- YCuAl2 [#63]: DFT-PBEsol volume 17.7 Å³/atom
- FrAlTe2 [P63/mmc]: DFT-PBEsol elastic constant C13 18.70 GPa, elastic constant C33 70.36 GPa, elastic constant C44 16.40 GPa, Poisson's ratio (Hill average) 0.282, longitudinal speed of sound in a polycrystal 2.997 km/s, transverse speed of sound in a polycrystal 1.650 km/s
- HfGeO4 [#119]: DFT-PBEsol energy of formation -2.54 eV/atom
- Ca6PtAg [#38], uniaxial strain ∥ [010]: +0.75%: DFT (r2SCAN) lowest optical phonon at the zone centre (negative if imaginary) 56.58 cm⁻¹
- LaAu3B [#221]: PET-OMAD-S (machine-learned potential) bulk modulus 116 GPa
- Ag2MgSnS3Se [#8]: DFT-PBEsol (remark: doubtful: the gap is so narrow that the bands may be inverted) mean electron mass 0.09 m_e
- W2AlNi [#25]: optB86b-vdW density of states within about 0.2 eV of the Fermi level 0.904 states/eV per atom, mean Fermi velocity 2.656 10⁵ m/s
- ZrNbS3Te [#156]: DFT (LDA) energy of formation -1.17 eV/atom
- BaLaNi2Bi2 [#164]: hybrid DFT (HSE06) (remark: without LO-TO splitting) top optical phonon 173 cm-1
- Hf2N2AtBr [C2/c]: PET-MAD-S 1.6+D3(BJ) (machine-learned potential) shear modulus (Hill average) 20.34 GPa, Young's modulus (Hill average) 51.27 GPa, highest zone-centre vibration of the computed cell 765.0 cm⁻¹, energy of mixing from HfNAt and HfNBr in the Pmmn structure 0.618 meV/atom, Poisson's ratio (Hill average) 0.260
- GeSi3 [#122], +3% [100] uniaxial strain, lateral dimensions fixed: DFT (r2SCAN) calculated band gap 0.63 eV
- HP-clinoenstatite MgSiO3: AM05 volume 10.2 Å³/atom; vs measured: MgSiO3 (Pbca): volume 10.43 Å³/atom (diffraction)
- Na2MgZnSTe2 [#8]: DFT (r2SCAN) (remark: doubtful) hole mass (harmonic mean over directions) 0.574 m_e
- Ba3Pt3Al2ZnIn3 [#8]: DFT (r2SCAN) mean distance from Zn to its 6 nearest neighbours 2.733 Å, mean distance from Al to its 6 nearest neighbours 2.716 Å
- LiCu2VS4 [P-42m]: hybrid DFT (HSE06) volume 22.1 Å³/atom
- Sr2HgF6 [#71]: r2SCAN+D3(BJ)-ATM highest zone-centre vibration of the computed cell 353.8 cm⁻¹